Q: What does revTPSS give for Li2TaSbO6 [R-3]?
A: The ΔH_f is -2.2 eV per atom.

Q: What does PET-MAD-S 1.6 (machine-learned potential) give for a sheet of TlBr?
A: The lowest zone-centre optic mode frequency (negative when imaginary) is 22.85 cm^-1.

Task: estimate the PET-OMat-S (machine-learned potential) result for CdCoO2 [P-4m2, tetragonal] (remark: not the ground state).
Answer: bulk modulus B 109 GPa

Q: What does r2SCAN meta-GGA give for Sr2HfSnO6 [I4/m, tetragonal]?
A: The theoretical minimum direct energy gap is 5.027 eV.

Task: estimate the r2SCAN meta-GGA result for CaPb2Bi2 [P-3m1].
Answer: mean density of states in a window of roughly ±0.2 eV centred on E_F 0.283 states/eV per atom

Q: What does PBEsol+D3 give for Cs2Pb2Cl3Br3 [P-4m2, tetragonal] (remark: doubtful: it includes the strain energy of another functional's geometry)?
A: The total energy with respect to the Pmmm-ordered phase is 5.918 meV atom⁻¹.

Q: What does GGA-PBEsol give for CoFe [Imma, orthorhombic] (biaxially strained by +1.6% in the (001) plane)?
A: The magnetic moment is 2.2 μB/atom.
As measured, unstrained CoFe (ordered CsCl type, Pm-3m) has a saturation moment per atom of 2.5 μB (298 K, atomically ordered, approximate value).

Q: What does PBE+D3 give for CuInTe2 [I-42d]?
A: The average volume per atom is 30 Å³/atom.
Measurements on it find a volume of 29.33 Å³/atom (diffraction).

Task: estimate the HSE06 hybrid DFT result for Al2SbAs [F-43m].
Answer: theoretical electronic band gap 1.2 eV

Task: estimate the LAK result for a sheet of ordered W0.5Mo0.5S2 (uniaxially strained by +2% along a shortest lattice vector, transverse dimensions unchanged).
Answer: ionization energy 6.0 eV

Task: estimate the revPBE result for half-Heusler TiNiSi.
Answer: theoretical electronic band gap 0.7 eV

Task: estimate the PBE+U result for ZnCrNiO4 [Imma, orthorhombic].
Answer: ΔH_f -1.8 eV per atom

Task: estimate the r2SCAN meta-GGA result for HfZr3C3N [R3m, rhombohedral] (ε_biax = +2.4% in the (0001) plane, all other strains zero).
Answer: mean distance to the closest neighbouring atom 2.342 Å, minimum first-shell distance around N 2.391 Å and maximum first-shell N–neighbour separation r_max 2.396 Å

Task: estimate the SevenNet-l3i5 (machine-learned potential) result for Cd2Mn2SeTe3 [P3m1, trigonal].
Answer: ΔH_f -0.3 eV per atom

Task: estimate the EAM (force field) result for D023 ZrAl3 (biaxially strained by +1% in the (001) plane).
Answer: total energy per atom referenced to zero strain 0.208 meV atom⁻¹ and mean in-plane stress σ_∥ (positive = tensile) 0.145 GPa

Q: What does GW (G₀W₀@PBE) give for CdI2-type MgI2 [P-3m1, trigonal] (biaxially strained by +1.6% in the (0001) plane)?
A: The theoretical minimum direct energy gap is 5.192 eV.

Task: estimate the GFN1-xTB (tight binding) result for NbMoSe2S2 [P3m1] (-1% uniaxial strain along [1-100]).
Answer: mean density of states in a window of roughly ±0.2 eV centred on E_F 0.772 states/eV per atom, total energy per atom referenced to zero strain 0.526 meV atom⁻¹ and uniaxial normal stress (compression negative) -1.094 GPa

Q: What does DFT-LDA give for ScInN2 [R-3m] (remark: without LO-TO splitting)?
A: The maximum zone-center phonon frequency (no LO-TO splitting) is 594 cm^-1.

Task: estimate the DFT-LDA result for BaCaW2O8 [I-4] (-0.5% biaxial strain in the (001) plane).
Answer: average volume per atom 14 Å³/atom

Q: What does GGA-PBEsol give for MnFe7B4 [Cmm2] (+2.4% biaxial strain in the (001) plane)?
A: The magnetic moment is 1.1 μB/atom.

Q: What does r2SCAN meta-GGA give for Sn2CGe [P-4m2, tetragonal] (P = 3 GPa)?
A: The N(E_F) is 0.087 states/eV per atom.

Q: What does PBE+D3(BJ) give for MoSeTe [P21/m, monoclinic] (biaxially strained by +1.6% in the (001) plane)?
A: The unit-cell parameter a is 6.390 Å, the lattice parameter b is 3.337 Å, the cell parameter along the c axis is 12.84 Å, the density ρ is 7.448 g/cc, the mean distance to the closest neighbouring atom is 2.608 Å and the minimum first-shell distance around Mo is 2.501 Å.

Q: What does GGA-PBEsol give for Ga2AlP3 [I-4m2, tetragonal]?
A: The lowest zone-centre optic mode frequency (negative when imaginary) is 95.59 cm^-1.

Task: estimate the r2SCAN meta-GGA result for Ga2AlAs2Sb [Imm2, orthorhombic].
Answer: hole eff. mass (directional harmonic avg.) 0.139 m_0